{"formula": "ordered AlAs0.5Sb0.5", "sg": "P-4m2", "case": "uniaxial strain ε = +2% along [110]", "xc": "PBEsol", "volume [Å³ per atom]": 26.1}
{"formula": "Al5BN3P3", "sg": "Cm", "case": "at a pressure of 3 GPa", "xc": "PET-OMAD-S (machine-learned potential)", "volume [Å³ per atom]": 13.5}
{"formula": "Al3Ga3N4As2", "sg": "Amm2", "xc": "PET-OMAD-S (machine-learned potential)", "volume [Å³ per atom]": 14.8}
{"formula": "Li2TaNbO6", "sg": "R3", "xc": "LDA", "volume [Å³ per atom]": 10.2}
{"formula": "Mo3VS8", "sg": "Pmm2", "case": "-0.5% (010) biaxial strain", "xc": "GFN1-xTB (tight binding)", "remark": "doubtful: it relaxed to a cell whose proportions differ from the given one's by over 8%", "volume [Å³ per atom]": 17.0}
{"formula": "GeSn3S5Se3", "sg": "Pm", "xc": "PBE+D3(BJ)", "volume [Å³ per atom]": 22.7}
{"formula": "BiSbSeTe2", "sg": "C2/m", "case": "-3% (100) biaxial strain", "xc": "PBE+D3", "volume [Å³ per atom]": 31.9}
{"formula": "α-NaFeO2-type KBiS2", "xc": "revPBE", "volume [Å³ per atom]": 29.0, "experiment": "volume = 27.18 Å³/atom (293 K, diffraction)"}
{"formula": "zincblende GaN", "case": "at a pressure of 4.5 GPa", "xc": "Stillinger-Weber (force field)", "volume [Å³ per atom]": 11.2, "experiment": "GaN (P63mc) at ambient pressure: volume = 11.52 Å³/atom (diffraction)"}
{"formula": "Mg6CdZnO8", "sg": "P2/m", "xc": "PET-MAD-S 1.6 (machine-learned potential)", "volume [Å³ per atom]": 9.8}
{"formula": "AgCuGa2Se4", "sg": "I-4", "xc": "MACE-MPA-0 (machine-learned potential)", "volume [Å³ per atom]": 24.2}
{"formula": "FeCo5", "sg": "Cm", "xc": "EAM (force field)", "volume [Å³ per atom]": 11.2}
{"formula": "Pb2SnSe3", "sg": "Pmmm", "case": "at 1.5 GPa", "xc": "PBE", "volume [Å³ per atom]": 26.0}
{"formula": "alpha-quartz SiO2", "xc": "LDA", "volume [Å³ per atom]": 11.8, "experiment": "volume = 12.62 Å³/atom (diffraction)"}
{"formula": "Mn3CoNi8", "sg": "Pmmm", "xc": "PBEsol", "volume [Å³ per atom]": 10.7}
{"formula": "BaSrTiNbO6", "sg": "F-43m", "xc": "SevenNet-l3i5 (machine-learned potential)", "volume [Å³ per atom]": 13.4}
{"formula": "Al2PAs", "sg": "P3m1", "case": "+3.6% biaxial strain in the (0001) plane", "xc": "r2SCAN+D3(BJ)", "volume [Å³ per atom]": 22.7}
{"formula": "CSiO4", "sg": "Cmmm", "xc": "SevenNet-l3i5 (machine-learned potential)", "volume [Å³ per atom]": 7.6}
{"formula": "Nb5C2N3", "sg": "R-3m", "case": "-0.5% biaxial strain in the (10-10) plane", "xc": "PBE", "volume [Å³ per atom]": 11.0}
{"formula": "AuAlS2", "sg": "C2/m", "xc": "PBE", "volume [Å³ per atom]": 18.0}
{"formula": "Mn3CoO4", "sg": "R-3m", "xc": "MACE-MPA-0 (machine-learned potential)", "volume [Å³ per atom]": 11.3}
{"formula": "PtTl4", "sg": "Im-3m", "xc": "r2SCAN", "volume [Å³ per atom]": 29.2}
{"formula": "14H-SiC", "xc": "MACE-MPA-0 (machine-learned potential)", "volume [Å³ per atom]": 10.6, "experiment": "volume = 10.35 Å³/atom (diffraction)"}
{"formula": "ordered Hf0.25Zr0.75S2", "sg": "P-4m2", "xc": "SevenNet-0 (machine-learned potential)", "volume [Å³ per atom]": 20.7}
{"formula": "PtMn", "sg": "P4/mmm", "xc": "MACE-MPA-0 (machine-learned potential)", "remark": "doubtful: it relaxed to a cell whose proportions differ from the given one's by over 8%", "volume [Å³ per atom]": 15.0, "experiment": "volume = 13.79 Å³/atom (diffraction)"}
{"formula": "Ga4PAs2Sb", "sg": "Amm2", "xc": "PBE", "volume [Å³ per atom]": 24.5}
{"formula": "hexagonal La2O3", "case": "-3% (11-20) biaxial strain", "xc": "MACE-MPA-0 (machine-learned potential)", "volume [Å³ per atom]": 16.0, "experiment": "unstrained La2O3 (Ia-3): volume = 18.62 Å³/atom (diffraction)"}
{"formula": "PbGeSi4N8", "sg": "F-43m", "xc": "PET-MAD-S 1.6+D3(BJ) (machine-learned potential)", "volume [Å³ per atom]": 9.4}
{"formula": "Ga2AlN3", "sg": "Cm", "case": "+0.75% biaxial strain in the (001) plane", "xc": "PBE", "volume [Å³ per atom]": 11.5}
{"formula": "ThB12", "sg": "Fm-3m", "case": "at a pressure of 10 GPa", "xc": "PBEsol", "volume [Å³ per atom]": 8.0}
{"formula": "Sn6PbSi3", "sg": "Cm", "case": "uniaxial strain ε = -4.5% along [100]", "xc": "PBEsol", "volume [Å³ per atom]": 29.6}
{"formula": "CuAu-ordered CuGaSe2", "xc": "LDA", "volume [Å³ per atom]": 21.0, "experiment": "CuGaSe2 (I-42d): volume = 21.76 Å³/atom (293 K, diffraction)"}